First-principles data

Task: estimate the r2SCAN+D3(BJ) result for orthorhombic GaB₇N₈ (space group Imm2) (at 0.5 GPa).
Answer: volume 9.6 Å^3/atom

Task: estimate the GFN1-xTB (tight binding) result for trigonal In₆PAs₄Sb (space group P3m1) (-1.2% uniaxial strain along [0001]).
Answer: volume 28.7 Å^3/atom

Task: estimate the r²SCAN result for tetragonal strontium ruthenium oxide (SrRuO₃) (space group I4/mcm) (+1.2% uniaxial strain along [100]).
Answer: volume 12.2 Å^3/atom
As measured, unstrained SrRuO3 (Pnma) has a volume of 12.08 Å³/atom (diffraction).

Q: What does r²SCAN give for hexagonal LaH₂F (space group P6/mmm) (-3% uniaxial strain along [11-20])?
A: The volume is 17.2 Å^3/atom.

Q: What does PET-OMat-S (machine-learned potential) give for Cu4CdCaSn2S8 (space group P-42m)?
A: The volume is 22.2 Å^3/atom.

Task: estimate the r²SCAN result for tetragonal hafnium tin oxide (HfSnO₄) (space group I4₁md).
Answer: volume 12.4 Å^3/atom

Q: What does SevenNet-l3i5 (machine-learned potential) give for monoclinic InSbTe₃ (space group Cc)?
A: The volume is 38.6 Å^3/atom.

Task: estimate the GGA-PBEsol result for Co2NiSn2S2 (space group C2/m) (+2% uniaxial strain along [001]).
Answer: volume 15.3 Å^3/atom